Computed values

r2SCAN+rVV10 predicts that Zr2Pt2GaAs (I-42d) has a calculated energy band gap of 1.23 eV.

MVS gives Ba$_2$FeLi (R3m) (remark: not the ground state) a calculated energy band gap of 0.00 eV.

vdW-DF-C09 gives ordered Mg$_{0.5}$Zn$_{1.5}$Pd (P6/mmm) a calculated energy band gap of 0.00 eV.

r2SCAN+rVV10 predicts that RbBiSTe (R3m) has a calculated energy band gap of 1.69 eV.

hybrid DFT (HSE06) gives PdAlF6 (C2/m) a calculated energy band gap of 0.00 eV.

hybrid DFT (HSE06) predicts that CsIF6 (R-3m) has a calculated energy band gap of 5.27 eV.

optB88-vdW gives 3R-tantalum disulfide (R3m) (-3% strain along [0001], no Poisson relaxation) a calculated energy band gap of 0.00 eV.

Experiment gives unstrained ZnV2O6 (C2/m) a band gap of 2.09 eV (powder, diffuse reflectance). DFT (PBEsol) predicts that zinc metavanadate (ZnV$_2$O$_6$) (C2) ((100) plane strained biaxially by +1.5%, remaining dimensions unchanged) has a calculated energy band gap of 2.52 eV.

Measurements on unstrained NiAs2 (β, rammelsbergite, marcasite type, Pnnm) find a band gap of 0.05 eV (ceramic, approximate thermal gap from 400-500 K data, sintered sample, resistivity versus temperature). WC predicts that nickel diarsenide (NiAs$_2$) (C2/c) (same cell size and shape as PdAs$_2$) has a calculated energy band gap of 0.00 eV.

DFT (PBEsol) gives Sc2NS (P63/mmc) a calculated energy band gap of 0.00 eV.

HISS gives BaCuZn$_2$ (R3m) a calculated energy band gap of 0.00 eV.

hybrid DFT (HSE06) predicts that MgNSc$_2$ (R$\bar{3}$m) has a calculated energy band gap of 0.00 eV.

rVV10 predicts that Al$_5$Rh$_3$ (Fmm2) has a calculated energy band gap of 0.00 eV.

HSEsol predicts that InGa6As5Sb2 (Imm2) has a calculated energy band gap of 0.43 eV.

In the lab, SiC (8H, P63mc) shows a band gap of 2.86 eV (indirect, exciton gap). DFT (LDA) predicts that silicon carbide (SiC) (Imm2) has a calculated energy band gap of 0.35 eV.

hybrid DFT (HSE06) gives As$_2$Cu$_3$W (P$\bar{4}$m2) a calculated energy band gap of 0.00 eV.

LAK gives PtS$_{10}$Sn$_2$Ti$_2$ (P$\bar{3}$m1) a calculated energy band gap of 0.59 eV.

Experimentally, unstrained LiO (P63/mmc) has an optical gap of 3.0 eV (powder, 295 K, UV/Vis diffuse reflectance). vdW-DF predicts that hexagonal LiO (P63/mmc) (-0.8% biaxial strain in the (10-10) plane) has a calculated energy band gap of 2.31 eV.

Experimentally, unstrained BaCu2GeS4 (P3121) has a band gap of 2.49 eV (UV-vis diffuse reflectance). hybrid DFT (HSE06) predicts that BaCu$_2$GeS$_4$ (P3$_1$21) (+1.6% equibiaxial strain in (0001)) has a calculated energy band gap of 2.34 eV.

hybrid DFT (HSE06) gives PbSeS (Pmn21) a calculated energy band gap of 1.05 eV.

TASK predicts that ordered Ba$_{0.8}$Ca$_{0.2}$Te (I4/mmm) ((110) plane strained biaxially by +2.4%, remaining dimensions unchanged) has a calculated energy band gap of 2.99 eV.

hybrid DFT (HSE06) predicts that CuNa$_2$PS$_4$ (I$\bar{4}$) (same cell size and shape as Ag$_2$CuPS$_4$) has a calculated energy band gap of 3.69 eV.

HSEsol gives COTi$_8$ (Fm$\bar{3}$m) a calculated energy band gap of 0.00 eV.

hybrid DFT (HSE06) gives CN$_4$Si$_2$ (Aea2) (-1.2% uniaxial deformation along [100]) a calculated energy band gap of 5.80 eV.

rev-vdW-DF2 predicts that Ag$_3$Ga (Pm$\bar{3}$m) has a calculated energy band gap of 0.00 eV.

hybrid DFT (HSE06) predicts that Mo4Pt (R-3m) has a calculated energy band gap of 0.00 eV.

hybrid DFT (HSE06) gives Cd2MgSe2Te (Immm) a calculated energy band gap of 0.00 eV.

DFT (LDA) predicts that Br$_4$Cl$_2$KNaTe (C2) has a calculated energy band gap of 2.58 eV.

PBE0 predicts that ScSbO3 (R3m) has a calculated energy band gap of 5.37 eV.

hybrid DFT (HSE06) predicts that GaIrMgTi (F$\bar{4}$3m) (+2% uniaxial deformation along [111]) has a calculated energy band gap of 1.55 eV.

HSE06+D3(BJ) gives Ge2S3Se (P-3m1) a calculated energy band gap of 1.05 eV.

hybrid DFT (HSE06) gives Bi$_2$Ge$_2$S$_5$ (P$\bar{3}$m1) a calculated energy band gap of 0.99 eV.